First-principles data

[GFN1-xTB (tight binding)] vanadium nitride VN in P63/mmc, #194: volume per atom = 7.7 A^3/atom; vs measured: VN (Fm-3m): volume 8.82 Å³/atom (293 K, diffraction)
[TPSS] indium arsenide InAs in C2/m, #12: volume per atom = 22.6 A^3/atom; vs measured: InAs (F-43m): volume 27.79 Å³/atom (diffraction)